{"formula": "2H graphite (C)", "case": "(0001) biaxial strain, ε = +1%", "xc": "rev-vdW-DF2", "volume [Å³ per atom]": 8.9, "experiment": "unstrained C (P63/mmc): volume 8.82 Å³/atom (diffraction)"}